mikasaite (Fe2(SO4)3): theory against experiment

### Volume
| source | value | notes |
|---|---|---|
| expt. | 12.75 Å³/atom | diffraction |
| expt. | 12.77 Å³/atom | diffraction |
| MACE-MPA-0 (machine-learned potential) | 13.65 Å³/atom | calculated |
| GGA-PBEsol | 13.03 Å³/atom | calculated |
| r2SCAN+rVV10 | 12.67 Å³/atom | calculated |
| r²SCAN | 12.94 Å³/atom | calculated |
| r2SCAN+U | 12.94 Å³/atom | calculated |

### Lattice constant a
| source | value | notes |
|---|---|---|
| expt. | 8.229 Å | diffraction |
| expt. | 8.236 Å | rhombohedral, single crystal, X-ray diffraction |
| expt. | 8.232 Å | X-ray powder diffraction |
| GGA-PBEsol | 8.281 Å | calculated |

### Density
| source | value | notes |
|---|---|---|
| expt. | 3.097 g/cm³ | - |
| expt. | 3.1 g/cm³ | rhombohedral, 298 K |
| expt. | 3.06 g/cm³ | rhombohedral, single crystal |
| r2SCAN+rVV10 | 3.08 g/cm³ | calculated |
| r²SCAN | 3.02 g/cm³ | calculated |
| r2SCAN+U | 3.02 g/cm³ | calculated |
| GGA-PBEsol | 2.996 g/cm³ | calculated |